DFT results

PtCo3SiS2 (R-3m)
functional: GGA-PBEsol
mean density of states in a window of roughly ±0.2 eV centred on EF: 0.806 states/eV per atom
degree of spin polarisation around EF: 1.02 %
maximum atom-resolved spin moment: 0.690 Bohr magnetons

Cu6ZnGe (P-6m2), -1% uniaxial strain along [0001]
functional: LDA
mean density of states in a window of roughly ±0.2 eV centred on EF: 0.302 states/eV per atom

w-BN (P63mc)
functional: PET-OMat-S (machine-learned potential)
atomic volume: 6.0 Å3/atom
expt.: BN (F-43m): volume 5.91 Å³/atom (diffraction)

PbZrO3 (P4mm), on the lattice of PbTiO3
functional: GGA-PBEsol
static εr: 105.7
expt.: unstrained PbZrO3 (Pbam): static permittivity 200

Ag2BaSe2 (I4/mmm, No. 139)
functional: GGA-PBE
ΔEf: -0.88 eV atom⁻¹

KLaTi2O6 (P4/mmm), +2.4% biaxial strain in the (001) plane
functional: PET-OMat-S+D3(BJ) (machine-learned potential)
atomic volume: 12.4 Å3/atom

NiPdFeMn (P4mm, No. 99), [100]–[001] shear strain: +3.38%
functional: LDA
computed band gap: 0.00 eV

A15 AuZr3
functional: GGA-PBEsol
atomic volume: 20.2 Å3/atom
expt.: volume 20.64 Å³/atom (diffraction)

GeSi5N8 (R-3m, No. 166), under biaxial strain of +2.4% in the (0001) plane, other dimensions fixed
functional: GFN1-xTB (tight binding)
computed band gap: 1.66 eV

anatase-type ZrO2, +1.5% axial strain in the [001] direction
functional: GGA-PBEsol
E_strain: 1.152 meV per atom
uniaxial stress (tension positive): 1.873 GPa

Co2Ir (P3m1, No. 156), under biaxial strain of -1% in the (0001) plane
functional: GGA-PBE
total magnetic moment per atom: 0.00 Bohr magnetons per atom

Fe2Pt3Pd3 (P4mm)
functional: EAM (force field)
lowest zone-center optical phonon frequency (negative if imaginary): 88.86 cm^-1

AlB7N8 (Imm2, No. 44), pressurized to 4 GPa
functional: GFN1-xTB (tight binding)
atomic volume: 8.8 Å3/atom

SnMgO2 (P21/m)
functional: GGA-PBEsol
ΔEf: -1.85 eV atom⁻¹

CoRuAl2 (P4/mmm)
functional: GGA-PBEsol
remark: doubtful
⟨vF⟩: 3.718 10⁵ m/s

half-Heusler ScNiSb (F-43m)
functional: r²SCAN
Hill-averaged Poisson ratio: 0.231
polycrystalline P-wave velocity: 5.639 km/s
shear sound speed (polycrystalline): 3.338 km/s
Debye temperature ΘD from the average sound velocity: 414.7 K